Simulation summary

compound, symmetry, case, measured, method, remark, result
scheelite-type barium molybdate, -, biaxially strained by -0.75% in the (001) plane, "BaMoO4 (I41/a): optical gap = 4.43 eV (at an unstated temperature, by optical absorption, on a single crystal)", revTPSS, -, theoretical band gap Eg 4.26 eV
W3N, "P6322, #182", -, -, DFT (LDA), -, formation enthalpy -0.26 eV atom⁻¹
SnGeO2, "P4/nmm, #129", -1% uniaxial strain parallel to [100], -, rev-vdW-DF2, -, lowest zone-center optical phonon frequency (negative if imaginary) -26.69 cm⁻¹
BaCa2I6, "R-3m, #166", -, -, HISS, -, theoretical band gap Eg 4.21 eV
Ga2Al3P2Sb3, "R3m, #160", at p = 1.5 GPa, -, HSE12s, -, lowest zone-center optical phonon frequency (negative if imaginary) 39.34 cm⁻¹
PbCd3S4, "Cm, #8", biaxially strained by +1% in the (100) plane, -, DFT-HSE06, -, lowest zone-center optical phonon frequency (negative if imaginary) 29.30 cm⁻¹
CsRbPb2Cl6, "Pmn21, #31", -, -, DFT-r2SCAN, -, lowest zone-center optical phonon frequency (negative if imaginary) 22.21 cm⁻¹; mean electronic dielectric constant ε∞ 3.231; polarization-averaged long-wavelength refractive index 1.797
In4GaN4Sb, "R3m, #160", -, -, SevenNet-l3i5 (machine-learned potential), without LO-TO splitting, maximum zone-center phonon frequency (no LO-TO splitting) 594 cm⁻¹
Ru2PtAl3, "Cmmm, #65", at p = 4.5 GPa, -, DFT-HSE06, -, density of electronic states g(E) within roughly 0.2 eV on either side of the Fermi level 0.151 states/eV per atom
Pt4NbV3, I4/mmm, -, -, DFT-r2SCAN, without LO-TO splitting, maximum zone-center phonon frequency (no LO-TO splitting) 263 cm⁻¹
MgTi2Rh, "P4mm, #99", at p = 6 GPa, -, DFT-r2SCAN, -, lowest zone-center optical phonon frequency (negative if imaginary) 170.4 cm⁻¹
Y2ZrZn, "P4mm, #99", -, -, DFT-PBEsol, -, C13 48.13 GPa; C33 84.81 GPa; C44 41.24 GPa; unscreened plasma energy averaged over polarisation directions 3.196 eV; intraband plasma frequency ωp (E ∥ ab) 3.437 eV; intraband plasma energy for polarisation parallel to the c axis 2.649 eV
Ba3Fe2PbO9, "P-3m1, #164", -, -, DFT-r2SCAN, not the ground state, net magnetic moment μ 0.53 Bohr magnetons per atom
zinc hexafluorostannate (ZnSnF6), "R-3, #148", biaxially strained by -3% in the (0001) plane, -, DFT (LDA), -, theoretical band gap Eg 3.76 eV
ZnSiS3, "R-3, #148", -, -, DFT-r2SCAN, -, atomic volume 18.5 Å³/atom
Zr3Ir6FeCo2, C2/m, -, -, DFT-r2SCAN, not the ground state; doubtful: it relaxed to a cell whose proportions differ from the given one's by over 8%, "E_mix (ref. ZrIr2Co and ZrIr2Fe, both P4/mmm) -27.01 meV/atom; Poisson's ratio from the Hill-averaged bulk and shear moduli 0.310; speed of sound (longitudinal, polycrystalline) 4.971 km/s; isotropic aggregate VS 2.610 km/s; θD from elastic constants 350.3 K"
Ti4Ru3Al, P4/mmm, -, -, DFT-PBEsol, -, lowest zone-center optical phonon frequency (negative if imaginary) 91.39 cm⁻¹; basal-plane ρe-ph at 300 K 50.23 μΩ-cm; c-axis electron-phonon resistivity at 300 K 89.37 μΩ-cm; electron-phonon coupling constant λ 0.403; 300 K electron mean free path 5.443 nm
RbNaTeCl6, "P312, #149", -, -, PET-MAD-S 1.6 (machine-learned potential), -, "C44 6.47 GPa; Poisson's ratio from the Hill-averaged bulk and shear moduli 0.338; speed of sound (longitudinal, polycrystalline) 2.651 km/s; isotropic aggregate VS 1.311 km/s; θD from elastic constants 135.8 K"
RbK3N4F2, "Cm, #8", at p = 15 GPa, -, PET-MAD-S 1.6 (machine-learned potential), doubtful: it relaxed to a cell whose proportions differ from the given one's by over 8%; without LO-TO splitting, maximum zone-center phonon frequency (no LO-TO splitting) 1970 cm⁻¹
ScGeSbS4, "R3m, #160", -, -, optB86b-vdW, -, electron effective mass 1.01 m₀
chalcopyrite ZnGeSb2, -, -, -, DFT-PBEsol, -, "C44 35.19 GPa; Poisson's ratio from the Hill-averaged bulk and shear moduli 0.275; speed of sound (longitudinal, polycrystalline) 3.972 km/s; isotropic aggregate VS 2.214 km/s; θD from elastic constants 241.5 K"
YRuZnSi2, "I-4m2, #119", -, -, DFT-PBEsol, -, C33 220.1 GPa; C44 73.16 GPa; unscreened plasma energy averaged over polarisation directions 3.613 eV; intraband plasma frequency ωp (E ∥ ab) 3.301 eV; intraband plasma energy for polarisation parallel to the c axis 4.167 eV; directionally averaged resistivity–mean free path product 13.25 10⁻¹⁶ Ω m²
CGeSi6, "Cm, #8", -, -, HISS, doubtful, theoretical minimum direct band gap 0.762 eV
Mg2CdZnO4, P-4m2, +1% uniaxial strain along [001], -, DFT-r2SCAN, -, atomic volume 12.8 Å³/atom